Simulation summary

Compound; Space group; System; Method; Remark; Result; measured
monoclinic Zr3Sc5Fe2Co6; C2; -; MACE-MPA-0 (machine-learned potential); -; average volume per atom 16 Å³/atom; -
rhombohedral As3Se4; R-3m; two-dimensional (2D) nanosheet, 1L; r²SCAN+D3(BJ); -; work function 4.5 eV; -
hexagonal CaSb; P6_3/mmc; (10-10)-oriented surface, film thickness 4.1 Å; MS-PBEl; doubtful: the cells may differ in a second way, such as a distortion that only some of them made, so their differences needn't come from the stated change; specific surface energy 0.5 J/m²; -
orthorhombic Pb3O4; Pbam; strontium replacing lead (SrPb) (site 1 of 2), site fraction 1/12; HSE06; -; "computed width of the largest electronic gap close to E_F 1.189 eV; computed energy gap between occupied and unoccupied states 0.000 eV"; undoped Pb3O4 (P42/mbc): band gap = 2.1 eV (powder, optical)